compound  symmetry  case  method  remark  result  observed
rhombohedral PtFe  R-3m, No. 166  (0001) plane strained biaxially by -1%  MEAM (force field)  not the ground state  atomic volume 13.5 Å³ per atom  unstrained PtFe (P4/mmm): volume 13.70 Å³/atom (diffraction)
Si3GeSn2  Imm2  -  PBE  -  theoretical lowest direct bandgap 0.530 eV  -
GaAlNSb  R3m  at 8 GPa  PBE+D3(BJ)  -  atomic volume 16.2 Å³ per atom  -
trigonal CaZn2N2  P-3m1, No. 164  -  r²SCAN  -  theoretical E_gap 1.13 eV  band gap 1.98 eV (trigonal, isostructural to CaMg2N2, ceramic, 10 K, photoluminescence)
cubic Pr2NiTiO6  Fm-3m, No. 225  -  r²SCAN  doubtful: it includes the strain energy of another functional's geometry  heat of formation -3.02 eV/atom  -
monoclinic ordered Sn0.25Ge0.25Si0.5O2  C2, No. 5  -  LDA  doubtful: it relaxed to a cell whose proportions differ from the given one's by over 8%; without LO-TO splitting  highest phonon wavenumber at q = 0 (without LO–TO splitting) 1042 cm-1  -
rhombohedral Ti4VCN4  R3m, No. 160  +1% [0001] uniaxial strain  MACE-MPA-0 (machine-learned potential)  -  atomic volume 9.5 Å³ per atom  -
Co3SeSn2S  R3m  -  PBE  -  atomic volume 16.2 Å³ per atom  -
monoclinic CdMnSe2  Cm, No. 8  (010) plane strained biaxially by +1.6%  LDA  -  effective mass of electrons 0.14 m0  -
cubic ordered Zn0.5Cd0.5Ga2O4  F-43m, No. 216  -4.5% equibiaxial strain in (001), other strain components zero  PBE+D3(BJ)  -  theoretical lowest direct bandgap 2.600 eV  -
ScInSe2Te  -  2D slab  PBE  doubtful  E_vac − E_VBM 5.04 eV  -
rhombohedral ordered Cs0.5Rb0.5H  R-3m, No. 166  -  PBE+SOC  -  theoretical lowest direct bandgap 2.497 eV  -
monoclinic ordered CdS0.5Se0.25Te0.25  Cm, No. 8  -3% equibiaxial strain in (001), other strain components zero  HSE06@PBE  -  theoretical lowest direct bandgap 1.239 eV  -
chalcopyrite zinc silicon arsenide  -  with the lattice vectors of ZnGeAs2  HSE06  -  theoretical E_gap 1.55 eV  unstrained ZnSiAs2 (I-42d): band gap 1.7 eV
tetragonal HfWSi2  P4/mmm, No. 123  -  PBE  -  atomic volume 15.9 Å³ per atom  -
HfSSe  -  2D slab, uniaxially strained by -1.6% along a shortest lattice vector  HSE06  -  electron affinity (EA) 4.85 eV  -
4H-germanium  P6_3/mmc, No. 194  under 6 GPa pressure  LDA  -  atomic volume 20.6 Å³ per atom  Ge (Fd-3m) at ambient pressure: volume 22.63 Å³/atom (diffraction)
tetragonal ordered GaP0.5Sb0.5  P-4m2, No. 115  -  PBE  -  theoretical density 4.822 g/cm³; nearest-neighbor distance averaged over all atoms 2.496 Å  -
tetragonal RuCoSnAl  P4mm, No. 99  (001) plane strained biaxially by -1%  CHGNet 0.3.0 (machine-learned potential)  -  strain-induced change in total energy 1.264 meV per atom; mean in-plane normal stress in the tension-positive convention -1.360 GPa  -
ReMoO6  P4/nmm  -  vdW-DF-cx  -  D(E) averaged from about 0.4 eV below to about 0.4 eV above EF 0.174 states/eV per atom  -
hexagonal SnC (tin carbide)  P6_3mc, No. 186  -  HSEsol  -  theoretical lowest direct bandgap 1.539 eV  -
trigonal K2NaCl3  P-3m1, No. 164  (0001) plane strained biaxially by -1.5%  PBEsol  without LO-TO splitting  highest phonon wavenumber at q = 0 (without LO–TO splitting) 208 cm-1  -
monoclinic RuCoNi2B4  Pm, No. 6  -  PBE  -  heat of formation -0.29 eV/atom  -
rock-salt boron phosphide  -  -  PBE  -  D(E) averaged from about 0.2 eV below to about 0.2 eV above EF 0.374 states/eV per atom; avg. Fermi velocity vF 10.93 10⁵ m/s  -
orthorhombic ordered Hf0.5Zr0.5MoN2  Pmm2, No. 25  -  MACE-MPA-0 (machine-learned potential)  doubtful: it relaxed to a cell whose proportions differ from the given one's by over 8%  heat of formation -0.88 eV/atom  -
hexagonal RuMo3N4  P6_3mc, No. 186  under 5 GPa pressure  PBEsol  -  lattice parameter a 5.612 Å; c 5.657 Å; theoretical density 9.578 g/cm³; nearest-neighbor distance averaged over all atoms 2.089 Å; avg. NN distance at the Ru site (6 neighbors) 2.194 Å  -
rhombohedral AgBiSe2  R-3m  -  GLLB-SC  -  theoretical E_gap 0.85 eV  AgBiSe2 (P-3m1): band gap 0.6 eV (at an unstated temperature)
In3PAs2  P3m1  -  LDA  doubtful: the k-mesh, or the interpolation on it, may be too coarse  Voigt–Reuss–Hill shear modulus 25.50 GPa; E_Hill 67.40 GPa; C11 100.7 GPa; C12 50.76 GPa; Poisson's ratio from the Hill-averaged bulk and shear moduli 0.321; empirically estimated Vickers hardness 3.851 GPa  -
cubic ordered GaAs0.75P0.25  P-43m, No. 215  -  PBEsol  -  Poisson's ratio from the Hill-averaged bulk and shear moduli 0.242; empirically estimated Vickers hardness 6.867 GPa; longitudinal sound speed in the polycrystalline material 5.148 km/s; polycrystalline shear wave velocity 3.004 km/s; Debye temperature from elastic wave velocities 353.9 K  -
orthorhombic CaPbZr2O6  Pmm2, No. 25  under 2.5 GPa pressure  PBEsol  -  theoretical E_gap 3.21 eV  -
MgCd3S2Se2  Cm  -2% biaxial strain in the (001) plane  PW91  -  atomic volume 26.8 Å³ per atom  -
Sn2SSe3  Pm  +2.4% uniaxial strain along [001]  SCAN  doubtful: the k-points may have missed a band edge, or a crossing of bands  theoretical E_gap 0.69 eV  -